{"formula": "Nb1 S3 Te1 W1", "sg": "P3m1", "case": "ε_biax = +1.6% in the (0001) plane", "xc": "DFT (LDA)", "density of states within about 0.2 eV of the Fermi level [states/eV per atom]": 0.473}
{"formula": "N2 Nb1 O1 Sc1", "sg": "Cmmm", "case": "[010] axis strained by +2%, remaining dimensions unchanged", "xc": "DFT (PBE)", "remark": "without LO-TO splitting", "highest zone-center phonon [cm-1]": 804}
{"formula": "Ag2 Ni3", "sg": "R-3m", "xc": "EAM (force field)", "bulk modulus [GPa]": 118}
{"formula": "Au2 Cu1 Sn3", "sg": "C2/m", "xc": "DFT (PBE)", "density of states within about 0.4 eV of the Fermi level [states/eV per atom]": 0.355}
{"formula": "As2 Ga7 P4 Sb1", "sg": "Cm", "xc": "PBE+D3(BJ)", "volume [Å³/atom]": 22.4}
{"formula": "ordered Sn0.25Ge0.75O2", "sg": "Pmmm", "case": "ε_biax = -3% in the (001) plane", "xc": "DFT (PBE)", "hole mass (harmonic mean over directions) [m_e]": 1.437, "energy relative to the unstrained cell [meV/atom]": 37.98, "mean in-plane stress, positive in tension [GPa]": -20.46}
{"formula": "WC-type NbN", "xc": "PW91", "volume [Å³/atom]": 10.9, "expt.": "volume 10.44 Å³/atom (diffraction)"}
{"formula": "Ge1 Mg2 O4", "sg": "P-3m1", "xc": "DFT (PBEsol)", "volume [Å³/atom]": 11.0, "expt.": "Ge1 Mg2 O4 (Fd-3m): volume 10.01 Å³/atom (diffraction)"}
{"formula": "Al1 As2 In2 P1", "sg": "I-4m2", "xc": "PET-OMat-S+D3(BJ) (machine-learned potential)", "volume [Å³/atom]": 25.5}
{"formula": "α-cristobalite SiO2", "xc": "DFT (PBE)", "theoretical band gap [eV]": 5.62, "expt.": "SiO2 (phase not stated): band gap 9.0 eV (300 K)"}
{"formula": "ZnCd3S4", "sg": "Pm", "case": "P1 order with 42% unlike pairs", "xc": "DFT (PBEsol)", "energy relative to the Cm order [meV/atom]": -2.897}
{"formula": "Co1 Mn3 Ni4", "sg": "Cmmm", "case": "ε_biax = -1.6% in the (001) plane", "xc": "DFT (PBE)", "volume [Å³/atom]": 11.7}
{"formula": "C", "case": "sheet, +2% uniaxial strain in its plane, at right angles to a shortest lattice vector, other dimensions held", "xc": "DFT (PBEsol)", "remark": "without LO-TO splitting", "highest zone-center phonon [cm-1]": 1539}
{"formula": "Cs1 Lu1 O6 Zr2", "sg": "Amm2", "case": "under an applied pressure of 1.5 GPa", "xc": "DFT (r2SCAN)", "volume [Å³/atom]": 14.5}
{"formula": "PbSc2B2S7", "sg": "R32", "xc": "HSE03", "theoretical band gap [eV]": 2.95}
{"formula": "NaLaRu2O6", "sg": "Amm2", "xc": "DFT (PBEsol)", "remark": "doubtful: it includes the strain energy of another functional's geometry", "formation energy [eV/atom]": -1.78}
{"formula": "Na3 Nb2 O9 Ta1", "sg": "Amm2", "xc": "DFT (PBEsol)", "formation energy [eV/atom]": -2.63}
{"formula": "Hf2 V1", "sg": "P-3m1", "xc": "DFT (LDA)", "remark": "doubtful: it includes the strain energy of another functional's geometry", "formation energy [eV/atom]": 0.23}
{"formula": "ordered In0.5Ga0.5AlO3", "sg": "Cm", "case": "-3% [100] uniaxial strain", "xc": "SevenNet-0 (machine-learned potential)", "energy relative to the unstrained cell [meV/atom]": 2.139, "uniaxial stress, positive in tension [GPa]": -1.551}
{"formula": "Cr1 N2 Nb1", "sg": "P-6m2", "case": "AFM stacking of FM (0001) layers", "xc": "DFT (PBE)", "magnetic moment [μB/atom]": 0.00}
{"formula": "Cd1 O2 Sn1", "sg": "P4/nmm", "xc": "r2SCAN+rVV10", "lattice constant a [Å]": 4.009, "lattice constant c [Å]": 7.894, "density [g/cm³]": 6.886, "mean distance to the nearest neighbour [Å]": 2.225}
{"formula": "L12-ordered Cu3Ag", "xc": "AM05", "formation energy [eV/atom]": 0.09}
{"formula": "Ge3 N4", "sg": "I-43d", "xc": "DFT (LDA)", "energy relative to the P63/m structure [meV/atom]": 50.63}
{"formula": "B1 Fe1", "sg": "Pnma", "case": "(001) in-plane biaxial strain of -1.5%, no out-of-plane cell relaxation", "xc": "DFT (PBEsol)", "mean distance to the nearest neighbour [Å]": 1.933, "shortest distance from B to its first shell of neighbours [Å]": 1.777, "longest distance from B to its first shell of neighbours [Å]": 1.777}